We ran r²SCAN+D3(BJ) on zinc-blende ZnS (F-43m) (+2.4% biaxial strain in the (001) plane, other dimensions held) and found that its electron band mass is 0.19 m_0. Measurements on unstrained ZnS (F-43m) find an electron mass of 0.2 m_e (infrared cyclotron resonance in pulsed fields).
When KYS2 (No. 166) (external pressure of 6 GPa) is calculated with DFT-PBEsol, the mean atomic volume is 22.6 Å3/atom. When KYS2 (R-3m) at ambient pressure is measured, the volume is 25.54 Å³/atom (293 K, diffraction).
We ran TPSS on VZrTi2N4 (No. 123) and found that its electronic DOS in a window of about ±0.2 eV centered on the Fermi energy is 0.514 states/eV per atom.
When Nb3Ir (Pm-3n) is calculated with DFT-PBEsol (remark: without LO-TO splitting), the highest-frequency Γ mode without LO–TO splitting is 294 cm⁻¹.